{"compound": "tetragonal SrPbHf2O6", "space_group": "#123", "method": "LDA", "remark": "doubtful", "effective mass of electrons [m_e]": 0.84}
{"compound": "beta-Si3N4", "method": "PET-OMAD-S (machine-learned potential)", "elastic constant C44 [GPa]": 83.70, "ν (Hill average)": 0.302, "empirical Vickers hardness estimate [GPa]": 16.24, "longitudinal acoustic velocity (polycrystalline average) [km/s]": 10.94, "transverse sound velocity v_t of the polycrystalline aggregate [km/s]": 5.822, "θ_D from the mean sound velocity [K]": 884.8, "measured": "C44 108 GPa (single crystal, Brillouin scattering), Poisson's ratio 0.28 (ceramic, hot-pressed, average of commercial grades), Vickers hardness 16 GPa (β), longitudinal speed of sound 10600 m/s (β, ceramic, sintered, acicular grains in fine-grained matrix); Si3N4 (phase not stated): transverse speed of sound 6.1 km/s (ceramic, 298 K, hot-pressed), Debye temperature 1248 K"}
{"compound": "orthorhombic ordered InSe0.125S0.125Te0.75", "space_group": "#35", "method": "PBEsol0", "theoretical band gap [eV]": 1.06}
{"compound": "monoclinic TiSiO4", "space_group": "#3", "method": "B3LYP", "theoretical band gap [eV]": 5.96}
{"compound": "monoclinic Ge2SiC", "space_group": "#8", "system": "+3% uniaxial deformation along [001]", "method": "r²SCAN", "d_max from Si to its first coordination shell [Å]": 2.477, "mean strain normal to the load axis [%]": -0.673}
{"compound": "TiCr3N4", "space_group": "Pm-3m", "method": "GGA-PBEsol", "remark": "not the ground state", "magnetic moment per atom [μB/atom]": 0.90}
{"compound": "ReWS3Se", "space_group": "P3m1", "method": "LDA", "average DOS within approximately ±0.2 eV of the Fermi level [states/eV per atom]": 0.404}
{"compound": "cubic ordered Mg0.75Zn0.25Se", "space_group": "#221", "method": "GGA-PBEsol", "min. optical phonon freq. at Γ (imag. as negative) [cm⁻¹]": 54.36}
{"compound": "rock-salt TiN", "space_group": "#225", "system": "-0.75% uniaxial deformation along [110]", "method": "GGA-PBE", "average DOS within approximately ±0.2 eV of the Fermi level [states/eV per atom]": 0.423, "mean Fermi speed [10⁵ m/s]": 7.022, "strain energy [meV per atom]": 0.876, "uniaxial stress σ (positive in tension) [GPa]": -3.347}
{"compound": "hexagonal SiC", "space_group": "#194", "system": "P = 4 GPa", "method": "rev-vdW-DF2", "min. optical phonon freq. at Γ (imag. as negative) [cm⁻¹]": 36.50}
{"compound": "trigonal ordered Mg0.5Zn0.5O", "space_group": "#156", "system": "+1% (0001) biaxial strain", "method": "GGA-PBEsol", "theoretical band gap [eV]": 1.79, "measured": "Mg0.5Zn0.5O (alloy): band gap 4.5 eV (film)"}
{"compound": "cubic double perovskite Ba2BiTaO6", "system": "+2% uniaxial deformation along [111]", "method": "HSE06@PBE", "theoretical band gap [eV]": 3.61, "measured": "Ba2BiTaO6 (R-3): band gap 3.2 eV (film, 40 nm, optical absorption)"}
{"compound": "orthorhombic LiFeNb2O6", "space_group": "#25", "system": "P = 8 GPa", "method": "LDA", "magnetic moment per atom [μB/atom]": 0.32}
{"compound": "BiIn3Se3Te3", "system": "nanosheet", "method": "HSE06@PBE", "theoretical direct gap E_g,dir [eV]": 1.073}
{"compound": "orthorhombic SnZrTi2O8", "space_group": "#25", "system": "P = 3 GPa", "method": "PW91", "volume [Å³ per atom]": 10.8}
{"compound": "Al2CS", "space_group": "R3m", "system": "-3% biaxial strain in the (0001) plane, other dimensions held", "method": "GGA-PBE", "static k value": 11.1}
{"compound": "cubic ordered Al0.75In0.25N", "space_group": "#221", "system": "P = 6 GPa", "method": "LDA", "lattice parameter a [Å]": 4.191, "calculated density [g/cm3]": 5.678, "average nearest-neighbour interatomic distance [Å]": 2.096, "d_min(Al–first shell) [Å]": 2.096, "d_max from Al to its first coordination shell [Å]": 2.096, "volumetric strain [%]": -2.282}
{"compound": "orthorhombic CoAgB2", "space_group": "#38", "method": "GGA-PBE", "lattice parameter a [Å]": 3.000, "unit cell dimension b [Å]": 3.107, "unit-cell edge length c [Å]": 8.865, "calculated density [g/cm3]": 7.573, "average nearest-neighbour interatomic distance [Å]": 1.921}
{"compound": "monoclinic ordered W0.25Mo0.75Se0.5Te1.5", "space_group": "#6", "system": "-1% (001) biaxial strain", "method": "rev-vdW-DF2", "lattice parameter a [Å]": 5.955, "unit cell dimension b [Å]": 3.443, "unit-cell edge length c [Å]": 13.96, "calculated density [g/cm3]": 8.093, "average nearest-neighbour interatomic distance [Å]": 2.633, "d_min(Se–first shell) [Å]": 2.538}
{"compound": "rhombohedral Mg4SnSe4Te", "space_group": "#160", "method": "PET-OMat-S (machine-learned potential)", "elastic constant C44 [GPa]": 35.16, "ν (Hill average)": 0.244, "longitudinal acoustic velocity (polycrystalline average) [km/s]": 4.566, "transverse sound velocity v_t of the polycrystalline aggregate [km/s]": 2.656, "θ_D from the mean sound velocity [K]": 306.9}
{"compound": "rhombohedral CoCu3Al3", "space_group": "#160", "system": "+2.4% (0001) biaxial strain", "method": "MACE-MPA-0 (machine-learned potential)", "strain energy [meV per atom]": 8.845, "average in-plane stress (tensile positive) [GPa]": 4.296}
{"compound": "cubic Cu", "space_group": "#225", "method": "revPBE", "K_0 [GPa]": 130, "measured": "bulk modulus 137.3 GPa (fcc, 300 K, resonant ultrasound spectroscopy)"}
{"compound": "hcp Rh", "space_group": "P63/mmc", "system": "-0.5% uniaxial strain along [0001]", "method": "GFN1-xTB (tight binding)", "volume [Å³ per atom]": 14.4, "measured": "unstrained Rh (Fm-3m): volume 13.75 Å³/atom (diffraction)"}
{"compound": "rock-salt SnS", "space_group": "#225", "method": "LDA", "longitudinal acoustic velocity (polycrystalline average) [km/s]": 4.640, "transverse sound velocity v_t of the polycrystalline aggregate [km/s]": 2.623, "θ_D from the mean sound velocity [K]": 303.2, "measured": "SnS (Pnma): longitudinal speed of sound 3715 m/s (ultrasonic pulse echo), transverse speed of sound 1701 m/s (ultrasonic pulse echo); SnS (orthorhombic, Pnma): Debye temperature 270 K (80 K)"}